DFT results

Task: estimate the HSE06@PBE result for La2Y3LuO9 (P3m1) (-1.2% uniaxial strain along [0001]).
Answer: calculated direct band gap 5.722 eV

Task: estimate the mBJ result for AgCd2AlSe4 (Cm).
Answer: calculated direct band gap 1.248 eV

Task: estimate the evGW0@PBEsol result for carbon dioxide-I.
Answer: calculated direct band gap 11.09 eV

Task: estimate the HSE06 hybrid DFT result for orthorhombic barium titanium oxide Ba3Ti2O7 (Imm2, No. 44) (-2% biaxial strain in the (010) plane).
Answer: calculated direct band gap 3.457 eV

Q: What does HSE06 hybrid DFT give for InGa4PSb4 (I-4)?
A: The calculated direct band gap is 0.863 eV.

Task: estimate the HSE06+D3(BJ) result for rhombohedral uranium difluoride dioxide (UO2F2) (R-3m, No. 166).
Answer: calculated direct band gap 4.995 eV and hole effective mass (harmonic mean over directions) 4.438 m₀

Task: estimate the rSCAN result for monoclinic PbHgMg4Se4Te2 (Cm, No. 8) (+3% biaxial strain in the (010) plane, other dimensions held).
Answer: calculated direct band gap 1.544 eV

Q: What does GW (G0W0@r2SCAN) give for Sn3Si2GeN8 (Cm) (at 5 GPa)?
A: The calculated direct band gap is 2.495 eV.

Task: estimate the HSE06 hybrid DFT result for Sr2Te3 (P-1).
Answer: calculated direct band gap 1.363 eV

Task: estimate the HSE06 hybrid DFT result for CdZrO3 (R-3) (on the lattice of NiZrO3).
Answer: calculated direct band gap 5.703 eV

Q: What does DD-r2SCANH give for monoclinic PbIn2Cl2Br2 (C2/m, No. 12) (-2.4% biaxial strain in the (001) plane)?
A: The calculated direct band gap is 3.040 eV.

As measured, unstrained Se (P3221) has a smallest direct gap of 1.95 eV (at an unstated temperature).
Q: What does GW (G0W0@PBE) give for Se (C2221) (+1% uniaxial strain along [100], other dimensions held)?
A: The calculated direct band gap is 1.950 eV.

Task: estimate the r2SCAN meta-GGA result for hexagonal ordered PbSe0.8Te0.2 (P6_3/mmc, No. 194).
Answer: calculated direct band gap 1.159 eV

Q: What does HSE06 hybrid DFT give for monoclinic cadmium aluminum oxide (CdAl2O4) (P2_1/m, No. 11) (-1% biaxial strain in the (001) plane)?
A: The calculated direct band gap is 4.166 eV.

Q: What does r2SCAN+D3(BJ) give for PS2 (P42nm)?
A: The calculated direct band gap is 0.685 eV.

In experiments on AlGaO3 (alloy, R-3c), the band gap is 6.45 eV (film, XPS energy-loss onset).
Task: estimate the DD-r2SCANH result for AlGaO3 (C2/c) (-1.6% biaxial strain in the (001) plane).
Answer: calculated direct band gap 6.683 eV